First-principles data

tetragonal Ba2AlTaO6 in #123
functional: SevenNet-l3i5 (machine-learned potential)
remark: without LO-TO splitting
highest phonon wavenumber at q = 0 (without LO–TO splitting): 669 1/cm

rhombohedral K3RbSeO4 in #160
functional: MACE-MPA-0 (machine-learned potential)
remark: without LO-TO splitting
highest phonon wavenumber at q = 0 (without LO–TO splitting): 716 1/cm

tetragonal WMoO6 in #99, +0.8% uniaxial strain along [100]
functional: PBE
remark: without LO-TO splitting
highest phonon wavenumber at q = 0 (without LO–TO splitting): 979 1/cm

rhombohedral KLiNb2O6 in #155
functional: SevenNet-l3i5 (machine-learned potential)
remark: without LO-TO splitting
highest phonon wavenumber at q = 0 (without LO–TO splitting): 852 1/cm

Y2CO in R-3m
functional: MACE-MPA-0 (machine-learned potential)
remark: without LO-TO splitting
highest phonon wavenumber at q = 0 (without LO–TO splitting): 511 1/cm

tetragonal WGeSi in #107, at 6 GPa
functional: PBEsol
remark: without LO-TO splitting
highest phonon wavenumber at q = 0 (without LO–TO splitting): 384 1/cm

Cu2InGaO4 in P-3m1
functional: r2SCAN
remark: without LO-TO splitting
highest phonon wavenumber at q = 0 (without LO–TO splitting): 740 1/cm

zincblende GaN, at 3 GPa
functional: Stillinger-Weber (force field)
remark: without LO-TO splitting
highest phonon wavenumber at q = 0 (without LO–TO splitting): 877 1/cm
experiment: GaN (F-43m) at ambient pressure: highest zone-centre phonon = 552 cm⁻¹

monoclinic IrNi3Si4 in #6
functional: GFN1-xTB (tight binding)
remark: doubtful: it relaxed to a cell whose proportions differ from the given one's by over 8%; without LO-TO splitting
highest phonon wavenumber at q = 0 (without LO–TO splitting): 340 1/cm

YScN2 in P4/mmm, -1.5% uniaxial strain along [100]
functional: PET-OMat-S (machine-learned potential)
remark: without LO-TO splitting
highest phonon wavenumber at q = 0 (without LO–TO splitting): 506 1/cm

trigonal PbCd2Te3 in #156
functional: PBE+D3
remark: without LO-TO splitting
highest phonon wavenumber at q = 0 (without LO–TO splitting): 154 1/cm

Ca2BiTaO6 in P4/mmm
functional: BLYP
remark: without LO-TO splitting
highest phonon wavenumber at q = 0 (without LO–TO splitting): 765 1/cm

tetragonal Ba2ZrSnO6 in #123
functional: MACE-MPA-0 (machine-learned potential)
remark: without LO-TO splitting
highest phonon wavenumber at q = 0 (without LO–TO splitting): 662 1/cm

rhombohedral LiWO3 in #167
functional: PBE
remark: without LO-TO splitting
highest phonon wavenumber at q = 0 (without LO–TO splitting): 811 1/cm

hexagonal Cs5AgTe3 in #189
functional: PET-OMat-S (machine-learned potential)
remark: without LO-TO splitting
highest phonon wavenumber at q = 0 (without LO–TO splitting): 118 1/cm

monoclinic Cd2Zn2S3Se in #6
functional: PET-OMAD-S+D3(BJ) (machine-learned potential)
remark: without LO-TO splitting
highest phonon wavenumber at q = 0 (without LO–TO splitting): 330 1/cm

Ga3YN4 in P3m1
functional: SevenNet-0+D3(BJ) (machine-learned potential)
remark: without LO-TO splitting
highest phonon wavenumber at q = 0 (without LO–TO splitting): 664 1/cm

rock-salt LaAs in Fm-3m, +1.5% uniaxial strain along [110]
functional: MACE-MPA-0 (machine-learned potential)
remark: without LO-TO splitting
highest phonon wavenumber at q = 0 (without LO–TO splitting): 123 1/cm

NaAgGeO3 in Pmm2
functional: MACE-MPA-0 (machine-learned potential)
remark: without LO-TO splitting
highest phonon wavenumber at q = 0 (without LO–TO splitting): 801 1/cm

trigonal HfSnSO in #156
functional: LDA
remark: without LO-TO splitting
highest phonon wavenumber at q = 0 (without LO–TO splitting): 436 1/cm

wurtzite AlSb, -2.25% biaxial strain in the (10-10) plane
functional: r2SCAN
remark: without LO-TO splitting
highest phonon wavenumber at q = 0 (without LO–TO splitting): 341 1/cm
experiment: unstrained AlSb (F-43m): highest zone-centre phonon = 319 cm⁻¹ (infrared reststrahlen reflectivity)

VWB4 in P-6m2
functional: PET-OMat-S (machine-learned potential)
remark: without LO-TO splitting
highest phonon wavenumber at q = 0 (without LO–TO splitting): 947 1/cm

Bi2S3, 2D slab, on the lattice of Bi2Se3
functional: PET-OMat-S (machine-learned potential)
remark: without LO-TO splitting
highest phonon wavenumber at q = 0 (without LO–TO splitting): 234 1/cm

orthorhombic FeS2, +2% biaxial strain in the (001) plane
functional: r2SCAN
remark: without LO-TO splitting
highest phonon wavenumber at q = 0 (without LO–TO splitting): 430 1/cm
experiment: unstrained FeS2 (Pnnm): highest zone-centre phonon = 455 cm⁻¹ (Raman scattering)